| formula | symmetry | system | functional | remark | result | experiment |
|---|---|---|---|---|---|---|
| B₂In₃N₈Sc₃ | P3m1, #156 | keeping the In₃Ga₃B₂N₈ lattice | RPBE | - | calculated minimum direct band gap 0.933 eV | - |
| Hf3ZrC3N | Pmmm | - | LDA (VWN) | - | calculated electronic band gap 0.00 eV | - |
| ScAlN2 | P4/mmm | - | r²SCAN | - | calculated minimum direct band gap 1.130 eV | - |
| ordered Hf₀.₅Zr₀.₅N | P4/mmm, #123 | -3% (001) biaxial strain, out-of-plane dimension fixed | WC | - | DOS within ~0.2 eV of EF 0.288 states/eV per atom; average electron speed at the Fermi level 10.53 10⁵ m/s | - |
| B20 CoGe | P2₁3, #198 | - | PBEsol | - | G_VRH 88.13 GPa; Young's modulus (Voigt–Reuss–Hill average) 228.6 GPa; C11 290.1 GPa; C12 136.5 GPa; C44 96.62 GPa | - |
| O₄TiW | Cmmm, #65 | - | r²SCAN | - | atomic volume 10.8 Å3/atom | - |
| cubic diamond (C) | - | [001] axis strained uniaxially by -1% | GLLB-SC | - | calculated minimum direct band gap 6.726 eV | unstrained C (diamond, Fd-3m): smallest direct gap 7.12 eV (natural diamond, onset of direct absorption, optical absorption) |
| F₃Lu | P3̄m1, #164 | shear strain of +4.5% between the [11̄00] and [112̄0] directions | PBE0@PBE | - | calculated minimum direct band gap 10.98 eV | - |
| zinc-blende GaN | - | - | PBE | - | VRH Poisson's ratio 0.253; Vickers hardness predicted by an empirical model 15.35 GPa; longitudinal wave speed cL in a polycrystal 7.222 km/s; vt (polycrystal) 4.153 km/s; elastic Debye temperature θD 603.2 K | Knoop hardness 1830 kgf/mm² (zincblende); GaN (P63mc): Poisson's ratio 0.255 (isotropic average of measured elastic constants), longitudinal speed of sound 7.8 km/s (from the single-crystal elastic constants), transverse speed of sound 4.444 km/s (single crystal, average of measured single-crystal elastic constants); GaN (wurtzite, P63mc): Debye temperature 600 K |
| AlGaLu₂O₆ | R3, #146 | - | PBE | - | average electron effective mass 0.38 m0 | - |
| Si₄TaTi₃ | Pmmm, #47 | - | PBEsol | - | density 6.246 g/cc; mean distance to the closest neighbouring atom 2.582 Å; lattice constant a 3.553 Å; lattice parameter b 4.336 Å; unit-cell parameter c 7.540 Å; average distance from the Ta site to its 12 nearest neighbors 2.766 Å | - |
| Ag₂BrF | Amm2, #38 | - | AM05 | doubtful: the cell's symmetry or starting geometry may have kept it from a lower structure | DOS within ~0.2 eV of EF 0.074 states/eV per atom | - |
| Ag₂NbO₆V | Fm3̄m, #225 | - | r²SCAN | - | atomic volume 11.5 Å3/atom | - |
| AlInO₃ | C2/m, #12 | - | SevenNet-0 (machine-learned potential) | - | atomic volume 11.4 Å3/atom | - |
| Fe₈Mo₃Ti | P3m1, #156 | [0001] axis strained uniaxially by -1% | EAM (force field) | - | atomic volume 13.1 Å3/atom | - |
| Cd₃Cr₈NiO₁₆ | Cm, #8 | - | PBE+U | - | atomic volume 11.7 Å3/atom | - |
| rock-salt GeS | Fm3̄m, #225 | at 2 gigapascals | WC | - | calculated electronic band gap 0.00 eV | GeS (Pnma) at ambient pressure: band gap 1.6 eV |
| BiGeMgN | P3m1, #156 | - | PBE | - | wavenumber of the lowest-lying optical phonon at the Brillouin zone centre (negative if imaginary) 88.96 cm-1 | - |
| CdCuO₆Sn₂ | R3, #146 | - | HSE06 | - | maximum site-projected spin moment 0.684 Bohr magnetons | - |
| AlB₂Ga₂N₅ | Imm2, #44 | (001) in-plane biaxial strain of -1.2% | rVV10 | - | atomic volume 9.0 Å3/atom | - |
| Bi₃GeScTe₇ | P3m1, #156 | - | r2SCAN+rVV10 | - | lattice constant a 4.304 Å; unit-cell parameter c 24.39 Å; density 6.948 g/cc; mean distance to the closest neighbouring atom 3.000 Å | - |
| Li₂NbO₆Ta | R3̄, #148 | (0001) in-plane biaxial strain of -1% | SevenNet-l3i5 (machine-learned potential) | - | atomic volume 10.9 Å3/atom | - |
| O₂Sn | Fd3̄m, #227 | - | PBE | - | K0 76 GPa | O2Sn (P42/mnm): bulk modulus 203 GPa (polycrystal, 293 K, adiabatic) |
| ordered Co₂Ge₀.₅Si₀.₅ | P6̄m2, #187 | - | PBEsol | - | DOS within ~0.2 eV of EF 0.980 states/eV per atom | - |